First-principles data

We ran PBE+U on Na2VMn2O7 in P-1, #2 and found that its largest single-site spin moment (m_max) is 3.170 μB.
When a 2D sheet of TaSnSe2S2 is calculated with r²SCAN, the ⟨dNN⟩ is 2.532 Å, the height difference Δz between the highest and lowest atoms is 3.386 Å, the length of lattice vector a is 3.560 Å, the b-axis lattice constant is 6.603 Å and the ⟨d⟩ from the Sn site to its 6 NNs is 2.813 Å.
When a 2D sheet of PtS2 is calculated with GGA-PBE, the ionization potential is 6.48 eV.
When BiSbSeTe2 in R3m, #160 (at 6 GPa) is calculated with PBE+D3(BJ), the lowest optical phonon frequency at Γ (imaginary shown as negative) is 56.51 1/cm.
We ran r²SCAN on Ga6AlSb7 in Imm2 (at 1.5 GPa) and found that its volume is 28.2 Å³/atom.
We ran GGA-PBEsol on Ag2Cu2Al in R3m, #160 ((0001) plane strained biaxially by +1.6%, remaining dimensions unchanged) and found that its ⟨dNN⟩ is 2.621 Å, its minimum first-shell distance around Cu is 2.521 Å and its longest Cu bond length in the first coordination shell is 2.824 Å.
We ran GLLB-SC on moissanite-6H (SiC) (uniaxial strain ε = +0.5% along [11-20]) and found that its directional harmonic mean hole mass ⟨1/mh*⟩⁻¹ is 0.689 m0. In the lab, unstrained SiC (6H, P63mc) shows a hole mass of 1 m_e.
We ran SevenNet-l3i5 (machine-learned potential) on BaFCl in P4/nmm, #129 and found that its volume is 24.3 Å³/atom. When it is measured, the volume is 23.56 Å³/atom (diffraction).
We ran MACE-MPA-0 (machine-learned potential) on AgNO3 in R-3c (on the lattice of NaNO3) and found that its lowest optical phonon frequency at Γ (imaginary shown as negative) is -30.09 1/cm.
When ordered LaCl1.5I1.5 in Amm2, #38 (uniaxial strain ε = -0.75% along [100]) is calculated with PBE+D3(BJ) (remark: without LO-TO splitting), the highest optical phonon frequency at Γ is 212 1/cm.
We ran GFN1-xTB (tight binding) on SnGe in I-4m2 (+1% uniaxial strain along [110]) and found that its volume is 20.1 Å³/atom.
We ran GGA-PBEsol on AlPb2TaO6 in Fm-3m, #225 and found that its volume is 12.0 Å³/atom.
When GaAlPAs in R3m, #160 is calculated with GGA-PBEsol (remark: without LO-TO splitting), the highest optical phonon frequency at Γ is 420 1/cm.
We ran GGA-PBEsol on LaHfNO2 in Pmma and found that its electron effective mass is 0.54 m0.
When In6PAs2Sb3 in Cm (-1% biaxial strain in the (100) plane) is calculated with GGA-PBE, the volume is 26.4 Å³/atom.
We ran rev-vdW-DF2 on GeSiC2 in P-6m2 and found that its lowest optical phonon frequency at Γ (imaginary shown as negative) is 46.16 1/cm.